DFT results

When a Sn(Ga) center in Y3GaS6 (space group Cmc21) (site fraction 1/4) is calculated with PBEsol, the substitutional energy is 1.65 eV. When rubidium nickel tribromide (RbNiBr3) (space group P63/mmc) is calculated with r2SCAN+rVV10 (remark: not the ground state), the volume is 28.1 Å³/atom. Experimentally, RbNiBr3 (P63/mmc) has a volume of 28.40 Å³/atom (diffraction). When TiZr2TaSe8 (space group P2/m) is calculated with r2SCAN+D3(BJ), the ΔEf is -1.32 eV atom⁻¹. We ran PET-OMAD-S (machine-learned potential) on Mg2PtPd (space group Cmmm) and found that its ΔEf is -0.76 eV atom⁻¹. We ran PBEsol on Pd5CuAs (space group P4/mmm) and found that its density of states within about 0.4 eV of the Fermi energy is 0.652 states/eV per atom. We ran optB86b-vdW on the Zr2Rh2Au (100) surface (space group P4/mbm) (7.3 Å thin film) (remark: doubtful: the cells may differ in a second way, such as a distortion that only some of them made, so their differences needn't come from the stated change) and found that its density of states within about 0.2 eV of the Fermi energy is 0.744 states/eV per atom. We ran PBEsol on the MnHgTe2 (11-20) surface (space group R-3m) (3.8 Å thin film) and found that its surface energy per unit area is 0.36 J/m^2. We ran r2SCAN+D3(BJ)-ATM on an As(S) center (site 5 of 10) in ordered W0.8Mo0.2S2 (space group R3m) (site fraction 1/30) and found that its substitutional energy is 2.08 eV.